Computed values

Formula	Symmetry	System	Theory	Remark	Result	experiment
Al2Se5	C2/m	-1% uniaxial strain along [010]	optB88-vdW	-	E$_{strain}$ 0.710 meV/atom; uniaxial tensile stress (negative in compression) -0.854 GPa	-
Ba$_2$CrVSO$_5$	I4mm	-	PBEsol+DMFT	not the ground state	largest paramagnetic-state d-shell local moment at long times 2.959 μB; maximum short-time (τ = 0) d-shell moment 3.145 μB	-
Ca$_2$Mg$_3$Pd$_2$	C2/m	+2% biaxial strain in the (001) plane, other dimensions held	PBEsol	-	lowest zone-centre optic mode frequency (negative when imaginary) 73.67 cm-1	-
SrCuGe$_3$	I4mm	-	MACE-MPA-0 (machine-learned potential)	without LO-TO splitting	highest phonon wavenumber at q = 0 (without LO–TO splitting) 178 cm-1	-
2H-WSe$_2$	-	-	r²SCAN+D3(BJ)	-	lowest zone-centre optic mode frequency (negative when imaginary) 22.66 cm-1; mean phonon thermal conductivity κ$_{ph}$ at a temperature of 300 K 39.51 W/(m·K); lattice contribution to the thermal conductivity normal to the c axis at 300 K 57.81 W/(m·K); lattice thermal conductivity in the c direction at 300 K 2.905 W/(m·K); isotropic average of the lattice thermal conductivity tensor at 300 K in the absence of isotopic disorder 42.59 W/(m·K)	thermal conductivity = 2 W/(m K) (along c, bulk), thermal conductivity = 40 W/(m K) (in the basal plane, 295 K, time-domain thermoreflectance), thermal conductivity = 2.45 W/(m K) (along c, 295 K, time-domain thermoreflectance)
NbReS$_3$Se	P3m1	-	PBEsol	-	D(E) averaged from about 0.2 eV below to about 0.2 eV above E$_F$ 0.723 states/eV per atom; spin polarization around the Fermi energy 12.60 %; highest spin moment of any atom 0.355 μB	-
YPt$_2$Al	R-3m	-	PBEsol+SOC	-	D(E) averaged from about 0.2 eV below to about 0.2 eV above E$_F$ 0.464 states/eV per atom; average Fermi velocity 5.753 10⁵ m/s	-
SiP	R3m	-	LDA	doubtful: the gap is so narrow that the bands may be crossed or inverted	calculated E$_g$ (direct) 1.899 eV	SiP (Cmc21): band gap = 1.71 eV